[LDA] rhombohedral LaAuNiZn in R3m: volume = 19 Å³/atom
[PBEsol] tetragonal Cs2KRbTe2 in P-4m2: volume = 52 Å³/atom
[HISS] tetragonal BaSrAg in I4mm: volume = 43 Å³/atom
[HSE12s+SOC] trigonal CaLaPd2As2 in P-3m1: volume = 22 Å³/atom
[LDA] tetragonal V2FeW in P4/mmm: volume = 13 Å³/atom
[PBEsol] monoclinic NaHSe in P21/m: volume = 19 Å³/atom
[HSE06] Cu2CoBr4 in I-42m: volume = 27 Å³/atom
[rVV10] Zr2SnS2Se4 in P3m1, -2.4% uniaxial strain along [11-20]: volume = 25 Å³/atom
[PBEsol] orthorhombic SrAgIn in Imm2, -0.75% biaxial strain parallel to (001): volume = 26 Å³/atom
[PET-MAD-S 1.6 (machine-learned potential)] tetragonal Y5RuAl4 in P4/mmm: volume = 23 Å³/atom
[PBEsol] monoclinic BaSr2Zn3O6 in C2, at p = 3 GPa: volume = 15 Å³/atom
[MS-B86bl] BaSi in Cmcm: volume = 32 Å³/atom; vs experiment: volume 30.97 Å³/atom (diffraction)